DFT results

formula & symmetry & system & lab value & theory & remark & theoretical smallest direct gap [eV] \\
\hline
Cu2WS2Se2 & - & sheet, -0.8% biaxial strain in its plane & - & PBE & - & 1.719 \\
InLuO$_{3}$ & R$\bar{3}$c & - & - & HSE06 & - & 3.171 \\
Zn$_{3}$CdMg$_{2}$O$_{6}$ & Cm & under uniaxial strain of -2.25% in the [001] direction, other dimensions fixed & - & vdW-DF-cx & - & 1.244 \\
Bi$_{2}$S$_{3}$ & R$\bar{3}$m & - & Bi2S3 (Pnma): smallest direct gap 1.7 eV (electrodeposited film) & LAK & - & 1.151 \\
ZrHfSSe$_{3}$ & P3m1 & -1.5% equibiaxial strain in (0001) & - & HSE06 & doubtful: the step to a band edge, which was taken from another method's bands, may not hold here & 1.619 \\
MgGeN$_{2}$ & P3m1 & -1.6% axial strain in the [0001] direction & MgGeN2 (Pna21): band gap 4.28 eV (film, optical transmittance) & r²SCAN+D3(BJ) & - & 0.636 \\
TiPbLa$_{2}$O$_{6}$ & R$\bar{3}$ & - & - & r²SCANh & - & 3.230 \\
P & - & sheet & - & LDA & - & 2.058 \\